AgHg$_2$AlTe$_4$ (space group Pc) by r2SCAN+rVV10 → volume per atom 32.4 A^3/atom
Be$_3$SiP$_2$S$_2$ (space group P-4m2) by r2SCANh → volume per atom 15.6 A^3/atom
AgCdBeInTe4 (space group I-4) by r²SCAN → volume per atom 31.0 A^3/atom
beta-Hf, no spin by r²SCAN → volume per atom 22.1 A^3/atom; vs expt.: Hf (P63/mmc): volume 22.38 Å³/atom (diffraction)